1. RuIn₇Sb₈ [Fmm2, no. 42], close pair: HSE (remark: doubtful) theoretical largest Eg near the Fermi energy 0.520 eV, theoretical HOMO-LUMO energy gap ΔEHL 0.520 eV
2. Cu₂RbI₃ [Pnma, no. 62], point defect Sr_Rb, 1 in 8: HSE theoretical largest Eg near the Fermi energy 3.214 eV, theoretical HOMO-LUMO energy gap ΔEHL 0.000 eV
3. BeO [Pm3̄n, no. 223], point defect Va_Be⁰, 48-atom cell: HSE theoretical largest Eg near the Fermi energy 4.791 eV, theoretical HOMO-LUMO energy gap ΔEHL 1.696 eV, total spin magnetic moment of the cell 2 Bohr magnetons, maximum local spin moment 0.382 Bohr magnetons [lab value: undoped BeO (bromellite, P63mc): band gap 10.2 eV]
4. Ta₂AlScO₈ [P2/m, no. 10], point defect Va_O⁰ (next to 2 Sc and 1 Ta), 24-atom cell: HISS (remark: doubtful: the moment doesn't fit the electron count, so bands are partly filled on this k-mesh) theoretical largest Eg near the Fermi energy 2.644 eV, theoretical HOMO-LUMO energy gap ΔEHL 0.000 eV, total spin magnetic moment of the cell 1 Bohr magnetons, maximum local spin moment 0.145 Bohr magnetons
5. SiSn [I4̄, no. 82], point defect Pb_Si (next to 4 Si), 1 in 15: HSE12 theoretical largest Eg near the Fermi energy 1.098 eV, theoretical HOMO-LUMO energy gap ΔEHL 1.098 eV
6. MnO [R-3m], neutral O vacancy, under -3.6% of biaxial strain in the (0001) plane, 28-atom cell: PBE0 theoretical largest Eg near the Fermi energy 3.188 eV, theoretical HOMO-LUMO energy gap ΔEHL 3.188 eV, total spin magnetic moment of the cell 0.000 Bohr magnetons, maximum local spin moment 4.499 Bohr magnetons [lab value: undoped MnO (Fm-3m): band gap 3.6 eV]
7. Li5HF4 [R-3m], Cl substituting for F (site 1 of 2), 1 in 16: B1WC theoretical largest Eg near the Fermi energy 6.216 eV, theoretical HOMO-LUMO energy gap ΔEHL 6.216 eV
8. open-framework Si (Si24), point defect Pb_Si (site 3 of 3), 1 in 60: M08-SO theoretical largest Eg near the Fermi energy 3.026 eV, theoretical HOMO-LUMO energy gap ΔEHL 3.026 eV [lab value: undoped Si (Si24, orthorhombic, Cmcm): band gap 1.3 eV (direct, approximate value)]
9. LaAcRb₂S₄ [P2/m, no. 10], point defect Cl_S (next to 2 Ac, 1 La and 3 Rb), 1 in 16: r²SCAN+D3(BJ) theoretical largest Eg near the Fermi energy 3.025 eV, theoretical HOMO-LUMO energy gap ΔEHL 0.000 eV
10. Sb₂Se₂Te [R3m, no. 160], point defect Bi_Sb (next to 6 Se), 1 in 14: MN12-L theoretical largest Eg near the Fermi energy 0.541 eV, theoretical HOMO-LUMO energy gap ΔEHL 0.541 eV
11. Ba₄As₂ClI [P2/m, no. 10]: GW (G0W0 from r²SCAN) theoretical largest Eg near the Fermi energy 1.937 eV, theoretical HOMO-LUMO energy gap ΔEHL 1.937 eV
12. Mo₂WS₃Se₃ [P3m1, no. 156]: DD-RSH-CAM theoretical largest Eg near the Fermi energy 1.331 eV, theoretical HOMO-LUMO energy gap ΔEHL 1.331 eV
13. rhombohedral TaBiBa₂O₆, point defect Zr_Bi, 1 in 4: vdW-DF3-opt1 theoretical largest Eg near the Fermi energy 2.329 eV, theoretical HOMO-LUMO energy gap ΔEHL 0.000 eV [lab value: TaBiBa2O6 (R-3): band gap 3.2 eV (film, 40 nm, optical absorption)]
14. MoVCrO₇ [P1̄, no. 2], point defect Sn_Cr, 1 in 4: HSE theoretical largest Eg near the Fermi energy 1.847 eV, theoretical HOMO-LUMO energy gap ΔEHL 1.847 eV, total spin magnetic moment of the cell 10 Bohr magnetons, maximum local spin moment 2.573 Bohr magnetons
15. CdMg₃CsAs₃ [Pmm2, no. 25], point defect As_Mg⁰ (site 1 of 3), 32-atom cell: GW (G0W0 from r²SCAN) (remark: doubtful) theoretical largest Eg near the Fermi energy 0.408 eV
16. Sn₇Ru₃ [Im3̄m, no. 229]: HSE (remark: doubtful) theoretical largest Eg near the Fermi energy 0.231 eV [lab value: band gap 0 eV (metallic, no gap)]
17. Sn₃Si₁₃ [Cm, no. 8], point defect Liᵢ⁰, 32-atom cell: optB88-vdW theoretical largest Eg near the Fermi energy 0.439 eV, theoretical HOMO-LUMO energy gap ΔEHL 0.000 eV
18. MgCaLi₂Cl₆ [R3, no. 146]: r²SCAN+rVV10 theoretical largest Eg near the Fermi energy 6.452 eV, theoretical HOMO-LUMO energy gap ΔEHL 6.452 eV
19. BaCaRu2O8 [R-3], neutral H interstitial, 36-atom cell: HSE theoretical largest Eg near the Fermi energy 1.244 eV, theoretical HOMO-LUMO energy gap ΔEHL 1.244 eV, total spin magnetic moment of the cell 9 Bohr magnetons, maximum local spin moment 0.991 Bohr magnetons
20. CoTeMoO₆, point defect Va_Mo⁰ in a sheet, 36-atom cell: r²SCAN (remark: not the ground state) theoretical largest Eg near the Fermi energy 1.217 eV, theoretical HOMO-LUMO energy gap ΔEHL 1.217 eV
21. ZrNa₂Ge₂O₇ [P1̄, no. 2]: GW (G0W0 from r²SCAN) theoretical largest Eg near the Fermi energy 6.245 eV, theoretical HOMO-LUMO energy gap ΔEHL 6.245 eV
22. ZnMg₂S₂Se [Cmc2₁, no. 36]: HSE theoretical largest Eg near the Fermi energy 3.780 eV, theoretical HOMO-LUMO energy gap ΔEHL 3.780 eV
23. VNbO₅ [Pnma, no. 62], point defect Cd_V, 1 in 4: r²SCAN0 (remark: doubtful) theoretical largest Eg near the Fermi energy 2.650 eV
24. Mg₃S₂Se [Cc, no. 9], point defect Va_S⁰ (site 2 of 2), 48-atom cell: DD-RSH-CAM theoretical largest Eg near the Fermi energy 3.610 eV, theoretical HOMO-LUMO energy gap ΔEHL 3.610 eV
25. InSc₂N₃ [P4/mmm, no. 123]: HSE theoretical largest Eg near the Fermi energy 1.290 eV, theoretical HOMO-LUMO energy gap ΔEHL 1.290 eV
26. NbMoS3Se, sheet: HSE theoretical largest Eg near the Fermi energy 1.196 eV
27. BGO (Bi₄Ge₃O₁₂), point defect As_Bi, 1 in 8: B1WC theoretical largest Eg near the Fermi energy 4.902 eV, theoretical HOMO-LUMO energy gap ΔEHL 4.902 eV [lab value: undoped Bi4Ge3O12 (eulytite, I-43d): band gap 4.1 eV (298 K, approximate)]
28. SiC [P3m1, no. 156], point defect Br_C (site 5 of 5), 1 in 20: LDA theoretical largest Eg near the Fermi energy 0.613 eV, theoretical HOMO-LUMO energy gap ΔEHL 0.000 eV [lab value: undoped SiC (α (hexagonal), P63mc): band gap 3.0 eV]
29. HfCuKS₃ [Cmcm, no. 63], point defect Va_Cu⁰, 36-atom cell: DD-RSH-CAM theoretical largest Eg near the Fermi energy 1.339 eV, maximum local spin moment 0.094 Bohr magnetons [lab value: HfCuKS3 (Cmcm): optical gap 1.7 eV (roughly, at an unstated temperature, by diffuse reflectance, on a powder)]
30. Zn3Mo2O9 [P21/m], S substituting for O (site 5 of 7), 1 in 36: r²SCAN theoretical largest Eg near the Fermi energy 2.937 eV, theoretical HOMO-LUMO energy gap ΔEHL 2.937 eV
31. SnSi₇C₈ [R3m, no. 160]: GFN1-xTB (tight binding) theoretical largest Eg near the Fermi energy 1.746 eV, theoretical HOMO-LUMO energy gap ΔEHL 1.746 eV
32. GeSb₂Se₂Te₂ [Cm, no. 8]: rMS-RPBEl theoretical largest Eg near the Fermi energy 0.212 eV, theoretical HOMO-LUMO energy gap ΔEHL 0.212 eV